HSE06 predicts that Mn substituting for Mo (next to 3 C and 3 N) in Mo3RuC2N2 [P-3m1] (1 in 12) (remark: doubtful: the cells may differ in a second way, such as a distortion that only some of them made, so their differences needn't come from the stated change) has a D(E) averaged from about 0.4 eV below to about 0.4 eV above E_F of 0.363 states/eV per atom.
SCAN+rVV10 gives the (001) surface of SrMg4Ag2 [P42/mnm] (11.4 Å film) (remark: doubtful) a D(E) averaged from about 0.2 eV below to about 0.2 eV above E_F of 0.466 states/eV per atom.
optPBE-vdW predicts that monoclinic BeCd4MgTe8Zn2 [Cm] (remark: doubtful: it includes the strain energy of another functional's geometry) has an alloy formation enthalpy from the P3m1 parent compounds MgCd2ZnTe4 and BeCd2ZnTe4 of -3.537 meV/atom.
HSE06 predicts that Cs4Fe2O5 [C2/c] (remark: not the ground state) has a computed maximum gap around the Fermi energy of 2.851 eV, a computed energy separation between the highest filled and lowest empty states of 2.851 eV and a highest spin moment of any atom of 3.862 Bohr magnetons.
GGA-PBEsol predicts that the (11-20) surface of Ti4GaGeN2 [P-6m2] (6.0 Å film) has a D(E) averaged from about 0.2 eV below to about 0.2 eV above E_F of 0.618 states/eV per atom.
GGA-PBEsol gives a neutral Fe vacancy in FeVO4 [Imma] (24-atom cell, from the pure elements) (remark: doubtful) a ΔE_f of 3.6 eV.
r²SCAN+SOC predicts that the (100) facet of tetragonal AlCaGaZn2 [I-4m2] (thickness t = 4.1 Å) has a vacuum work function of 3.6 eV.
HSE12s gives cubic antiperovskite Ca3GeO [Pm-3m] a computed bandgap of 0.5 eV. As measured, Ca3GeO (Imma) has a band gap of 0.8 eV (powder, diffuse reflectance).